Calculated properties

O3-NaTiO2 by r2SCAN → heat of formation -2.70 eV per atom
CaPbCl4 (space group C2/m), (100) surface by r²SCAN+rVV10 → semilocal electron affinity χ = E_vac − EC 3.55 eV, depth of the valence band maximum below the vacuum level in semilocal DFT 7.54 eV
AgHg2BSe4 (space group Pmn21) by r²SCAN+rVV10 → modulus of rigidity 17 GPa, Young modulus 47 GPa
K3GdI3Br3 (space group R3) by an estimate of Ce³⁺'s light (r²SCAN+U ΔSCF and a learned potential's force constants, scaled to measurement) → estimated Eem (Ce³⁺, 5d→4f) 3.33 eV
LuCuO2 (space group R-3m) by r2SCAN → density ρ 7.76 g/cm3, energy relative to the most stable decomposition products 31 meV atom⁻¹, crystal binding energy relative to isolated atoms 6.05 eV per atom
YMg2Cu9 (space group P63/mmc) by r2SCAN → V/N 14.2 Å³/atom
Ti5Si (space group R32) by LDA → heat of formation -0.32 eV per atom
Mn3Ga4(11-2) surface (space group C2/m) by r2SCAN → E_vac − EF 4.36 eV
rhombohedral PbZrO3 (space group R3m) by r2SCAN → density ρ 7.81 g/cm3, energy relative to the most stable decomposition products 34 meV atom⁻¹, crystal binding energy relative to isolated atoms 6.12 eV per atom; vs experiment: PbZrO3 (Pbam): density = 8.3 g/cm³
ordered Mg0.75Cd0.25Se (space group P-43m), silver interstitial defect by r²SCAN+rVV10 (remark: may include the filling of a band) → binding energy of a single interstitial Ag atom -2.53 eV
GdFeO3-type SmTiO3 by r²SCAN+U (remark: 4f moments left out) → maximum on-site magnetic moment 0.68 Bohr magnetons, magnetic polarization J 0.19 T, energy advantage of parallel spin alignment over the best alternative arrangement 4 meV per magnetic atom
Ca2Cu2HfS5 (space group C2/m) by HSE06 with spin-orbit coupling where it matters, averaged at 300 K, over all directions → average effective mass of holes with the HSE06 hybrid functional 0.79 m0
Cu16Zn8ZrSi7S32 (space group Cm) by r²SCANh → heat of formation -0.76 eV per atom
Bi2AsS2 (space group P-1) by HSE06 → calculated smallest direct gap 1.29 eV, calculated SOC-corrected band gap 0.60 eV
Cd2Tl5 (space group I4/mmm) by r²SCAN+rVV10 → bulk modulus 39 GPa
Cs2MgF4(001) surface (space group I4/mmm) by r2SCAN → ionisation energy 5.89 eV
SrLa3ReSi5O18 (space group P1) by r2SCAN → calculated smallest direct gap 1.47 eV
NiPt3O6 (space group Cmmm) by r²SCAN+U+rVV10 → maximum on-site magnetic moment 1.73 Bohr magnetons, magnetic polarization J 0.00 T, energy advantage of parallel spin alignment over the best alternative arrangement -4 meV per magnetic atom
ThNF(0001) surface (space group R-3m) by r2SCAN → surface energy per unit area 0.43 J/m^2
NiZr2N2(110) surface (space group I4/mmm) by r2SCAN → adsorption energy of intact NH3 (r²SCAN) -0.97 eV
Bi2OSe2 (space group P4/nmm) by r²SCAN+D3 → E_exf 35.6 meV/Å^2
Na6MgZr3Si2O8(PO4)4 (space group P1) by r²SCAN+rVV10 → density ρ 3.23 g/cm3, energy relative to the most stable decomposition products 37 meV atom⁻¹, crystal binding energy relative to isolated atoms 5.85 eV per atom
ordered Ta0.25Nb0.75C (space group Cmmm) by PBEsol → heat of formation -0.64 eV per atom
CoNi3Si8 (space group Pm-3m), dilute solid solution of germanium by r2SCAN → Ge solution enthalpy 0.48 eV, solution energy of Ge at the solubility limit 0.48 eV, change in supercell volume due to one Ge atom 3.4 Å3